Computed values

Sb2SeTe2 (R3m), sheet, 2 layers by HSE03 -> computed lowest direct bandgap 0.498 eV [experiment: bulk Sb2SeTe2 (alloy, R-3m): band gap 0.38 eV (4.2 K, infrared transmission)]
cubic BAs(110) slab, slab thickness = 15.3 Å by HSE06 hybrid DFT -> computed lowest direct bandgap 2.266 eV [experiment: bulk BAs (zinc blende, F-43m): smallest direct gap 4.12 eV (300 K, spectroscopic ellipsometry)]
GeMg2Se3(11-20) slab (P-3m1), slab thickness = 7.9 Å by HSE06 hybrid DFT -> computed lowest direct bandgap 1.910 eV
ZrSiC2 (P63mc) by PBE0@PBE -> computed lowest direct bandgap 2.273 eV
Si2GeN4 (P21/m), (010) surface, 5.9 Å film by DFT-LDA -> computed lowest direct bandgap 1.639 eV
γ-P3N5(100) slab, slab thickness = 5.2 Å by HSE06 hybrid DFT -> computed lowest direct bandgap 0.436 eV
wurtzite MgO(10-10) slab (P6_3mc), slab thickness = 5.7 Å by HSE06 hybrid DFT -> computed lowest direct bandgap 4.510 eV [experiment: bulk MgO (rock-salt, Fm-3m): band gap 7.8 eV (approximate)]
Bi2InSbTe3Se3 (Cm), sheet, 2 layers by HSE06@PBE -> computed lowest direct bandgap 0.953 eV
In2S3 (R-3c), (0001) surface, 8.8 Å film by PBE0@PBE -> computed lowest direct bandgap 3.433 eV [experiment: bulk In2S3 (β, I41/amd): smallest direct gap 2.03 eV (300 K, optical)]
GeSiO4(001) slab (P2_1/c), slab thickness = 4.7 Å by r2SCAN meta-GGA -> computed lowest direct bandgap 4.756 eV
PbSn4Te5(110) slab (I4/mmm), slab thickness = 12.9 Å by DFT (PBEsol) -> computed lowest direct bandgap 0.569 eV
BiSbTe3 (P2/m), ultrathin sheet, 3 ML by HSE06 hybrid DFT -> computed lowest direct bandgap 0.577 eV